DFT-PBEsol predicts that scandium tantalate [I-4m2, tetragonal] has a bulk modulus K of 177 GPa.

DFT-PBEsol predicts that B1 sodium fluoride has a frequency of the highest optical mode at Γ in the computed cell of 281.0 cm-1.

DFT-r2SCAN predicts that a (1 1 0)-oriented gallium niobate surface [C2/m, monoclinic] (t_film = 10.8 Å) (remark: doubtful: it includes the strain energy of another functional's geometry) has a specific surface energy of 0.85 J m⁻².

SCAN gives ordered MgS0.5Se0.5 [P3m1, trigonal] (remark: doubtful: it includes the strain energy of another functional's geometry) a ΔE_f of -1.55 eV per atom.

DFT-PBE predicts that a (0 1 0)-oriented ZrTiN surface [Cmmm, orthorhombic] (t_film = 7.7 Å) has a D(E) averaged from about 0.2 eV below to about 0.2 eV above E_F of 1.002 states/eV per atom.

DFT-r2SCAN predicts that v_In^{×} in InGa2AlAs4 [P-4m2, tetragonal] (64-atom simulation cell, with respect to the elemental phases) has a formation enthalpy of 3.38 eV.

DFT-PBEsol gives a (0 0 1)-oriented BaAg2TiSe4 surface [I222, orthorhombic] (t_film = 8.4 Å) an E_vac − E_VBM of 5.46 eV.

DFT-PBEsol predicts that K2TaNbO6 [I4mm] (remark: doubtful: the cell and its end members may not have kept one structure) has an enthalpy of mixing ΔH_mix from the P4mm end members KNbO3 and KTaO3 of 2.022 meV per atom.

DFT-PBEsol predicts that P_Mn^{×} in MnFeP2 [Pmn2_1, orthorhombic] (32-atom host supercell) has a D(E) averaged from about 0.4 eV below to about 0.4 eV above E_F of 0.571 states/eV per atom, a spin polarization P close to the Fermi level of -19.83 %, a total spin moment m_s of the cell of 3.934 μB and a largest atomic spin magnetic moment of 0.658 μB.

DFT-r2SCAN predicts that a (1 0 0)-oriented SrCaTi2O6 surface [I-42m, tetragonal] (t_film = 8.2 Å) has a CBM depth below vacuum of 3.54 eV.

DFT-r2SCAN gives PbSnSTe [R3m, rhombohedral] a cell parameter a of 4.366 Å and a c of 21.54 Å.

PBE+D3(BJ) gives NbMoSe4 [Pmma, orthorhombic] a ΔE_f of -0.76 eV per atom.

rev-vdW-DF2 predicts that a neutral Mo interstitial in 2H-MoSe2 [P63/mmc] (24-atom cell) (remark: doubtful: the moment doesn't fit the electron count, so bands are partly filled on this k-mesh) has a theoretical occupied-unoccupied gap of 0.000 eV.

DFT-HSE06 gives a two-dimensional crystal of ScGe2SbS5 [P3m1, trigonal] (number of layers: 1) (remark: doubtful) a CBM depth below vacuum of 5.63 eV.

DFT (LDA) gives a two-dimensional crystal of Ta3CrTe7Se (remark: doubtful) a work function Φ of 4.74 eV.

DFT-r2SCAN predicts that Sb_Se (site 3 of 5) in ordered Cd0.2Zn0.8Se [R3m, rhombohedral] (6.67% Sb-doped) has a theoretical widest band gap in the vicinity of the Fermi level of 1.140 eV and a theoretical occupied-unoccupied gap of 0.000 eV. In experiments on Cd0.2Zn0.8Se (alloy, zincblende, F-43m), the band gap is 2.37 eV (film, 300 K, spectroscopic ellipsometry).

DFT-PBEsol gives monoclinic silver(I) carbonate a theoretical E_g of 0.46 eV. In experiments on it, the band gap is 2.5 eV (monoclinic).

HSE06@PBE gives In6Al11GaN18 [P31m, trigonal] a theoretical widest band gap in the vicinity of the Fermi level of 1.585 eV and a theoretical occupied-unoccupied gap of 1.585 eV.

DFT-PBEsol gives GeSi2C2Sn [Cm] a cell parameter a of 11.40 Å, a cell parameter along the b axis of 3.436 Å, a c of 5.063 Å, a theoretical density of 4.997 g/cc, a mean NN distance of 2.018 Å and a lattice angle β of the conventional cell of 114.5 degrees.

DFT-PBE gives Cu_i^{×} in MoSi2C3 [P3m1, trigonal] (24-atom host supercell) a D(E) averaged from about 0.4 eV below to about 0.4 eV above E_F of 0.315 states/eV per atom.

DFT (LDA) gives a (0001)-oriented beta-silicon nitride surface (t_film = 7.3 Å) a specific surface energy of 3.27 J m⁻². Experiment gives Si3N4 (phase not stated) a mean surface energy of 1.8 J/m² (powder, clean, not oxidised).

DFT (LDA) gives a (0001)-oriented C40 tantalum disilicide surface [P6_222, hexagonal] (t_film = 8.8 Å) a work function Φ of 4.31 eV. Experiment gives TaSi2 (P6222) a work function of 4.71 eV (298 K).

DFT-PBE predicts that HfZr7C6N2 [C2/m, monoclinic] has a theoretical E_g of 0.00 eV.

DFT-PBE predicts that PdNi3Si4 [P21/m] has a V/N of 13.0 Å^3/atom.